First-principles data

Al₃InEu₂ (R3̄m) was studied in MACE-MPA-0 (machine-learned potential), where its elastic modulus C44 equals 46.40 GPa, its ν_VRH equals 0.139, its longitudinal wave speed cL in a polycrystal equals 4.193 km/s, its shear sound speed (polycrystalline) equals 2.716 km/s and its Debye temperature ΘD from the average sound velocity equals 310.2 K. Within PET-MAD-S 1.6 (machine-learned potential), BAlN₂ (P4̄m2) is found to have an elastic modulus C44 of 218.9 GPa, a ν_VRH of 0.214, a HV (empirical estimate) of 28.74 GPa, a longitudinal wave speed cL in a polycrystal of 12.41 km/s, a shear sound speed (polycrystalline) of 7.483 km/s and a Debye temperature ΘD from the average sound velocity of 1230 K. HfSiC₂ (P6₃mc) was studied in PET-OMat-S+D3(BJ) (machine-learned potential), where its elastic modulus C44 equals 20.58 GPa, its ν_VRH equals 0.373, its longitudinal wave speed cL in a polycrystal equals 5.527 km/s, its shear sound speed (polycrystalline) equals 2.490 km/s and its Debye temperature ΘD from the average sound velocity equals 355.0 K. AlInP₂ (P4̄m2) was studied in PET-OMat-S (machine-learned potential), where its elastic modulus C44 equals 49.04 GPa, its ν_VRH equals 0.275, its HV (empirical estimate) equals 5.673 GPa, its longitudinal wave speed cL in a polycrystal equals 5.793 km/s, its shear sound speed (polycrystalline) equals 3.226 km/s and its Debye temperature ΘD from the average sound velocity equals 373.8 K. Ga2NP (P3m1) was studied in MACE-MPA-0 (machine-learned potential), where its elastic modulus C44 equals 31.32 GPa. ZnCdS₂ (R3m) was studied in PET-OMat-S (machine-learned potential), where its elastic modulus C44 equals 21.00 GPa, its ν_VRH equals 0.321, its longitudinal wave speed cL in a polycrystal equals 4.561 km/s, its shear sound speed (polycrystalline) equals 2.344 km/s and its Debye temperature ΘD from the average sound velocity equals 274.5 K. WTa₂C₃ (P3̄m1) was studied in PET-OMat-S (machine-learned potential), where its elastic modulus C44 equals 219.6 GPa, its ν_VRH equals 0.286, its longitudinal wave speed cL in a polycrystal equals 6.207 km/s, its shear sound speed (polycrystalline) equals 3.396 km/s and its Debye temperature ΘD from the average sound velocity equals 507.3 K. In experiments on Cu (Fm-3m), the C44 is 75.3 GPa (fcc), the Poisson's ratio is 0.35 (fcc, 293 K), the longitudinal speed of sound is 5.01 km/s (298 K), the transverse speed of sound is 2.3 km/s (rolled) and the Debye temperature is 343 K (compiled low-temperature limit). Within DFT-LDA, copper (Cu) (Fm3̄m) is found to have an elastic modulus C44 of 97.98 GPa, a ν_VRH of 0.348, a longitudinal wave speed cL in a polycrystal of 5.289 km/s, a shear sound speed (polycrystalline) of 2.553 km/s and a Debye temperature ΘD from the average sound velocity of 384.8 K. Within MACE-MPA-0 (machine-learned potential), Pt2CuAl2 (P3m1) is found to have an elastic modulus C44 of 33.91 GPa, a ν_VRH of 0.367, a longitudinal wave speed cL in a polycrystal of 4.390 km/s, a shear sound speed (polycrystalline) of 2.013 km/s and a Debye temperature ΘD from the average sound velocity of 267.7 K. Within SevenNet-0+D3(BJ) (machine-learned potential), indium(II) telluride (InTe) (R3m) is found to have an elastic modulus C44 of 3.17 GPa. SnGe (P6₃mc) was studied in DFT-LDA, where its elastic modulus C44 equals 27.26 GPa, its ν_VRH equals 0.255, its HV (empirical estimate) equals 5.068 GPa, its longitudinal wave speed cL in a polycrystal equals 4.219 km/s, its shear sound speed (polycrystalline) equals 2.421 km/s and its Debye temperature ΘD from the average sound velocity equals 264.5 K. Within PET-OMAD-S (machine-learned potential), GeSi4C5 (R3m) is found to have an elastic modulus C44 of 140.1 GPa.